Simulation summary

mBEEF run on CoBiSe (space group Pmn2₁, orthorhombic) finished: computed band gap E_g = 0.00 eV
rev-vdW-DF2 run on Sn2PtSe6 (space group P-3m1) finished: computed band gap E_g = 0.00 eV
DFT-HSE06 run on ZnCdSSe (space group Cm, monoclinic) finished: computed band gap E_g = 2.10 eV; vs experiment: Cd0.5Zn0.5S0.5Se0.5 (wurtzite, P63mc): band gap 2.45 eV (film, 300 K, optical transmission)
DFT-r2SCAN run on BaSb₂B₂O₇ (space group R32, rhombohedral) finished: computed band gap E_g = 2.95 eV
DFT-HSE06 run on In₄GaAs₅ (space group Imm2, orthorhombic) finished: computed band gap E_g = 0.47 eV; vs experiment: Ga0.2In0.8As (alloy, F-43m): band gap 0.51 eV (film, 300 K, direct; epitaxial single crystal on (100) GaAs, n = 1e17-1e18 cm-3, electroreflectance)
DFT-HSE06 run on ZrCuIn (space group F4̄3m, cubic), in the ZrAuIn lattice finished: computed band gap E_g = 0.00 eV
HISS run on Sn₇Ge₆Pb₂Si (space group Pm, monoclinic) finished: computed band gap E_g = 0.00 eV
evGW0@r2SCAN run on KAgZn3SO3 (space group Cm) finished: computed band gap E_g = 2.11 eV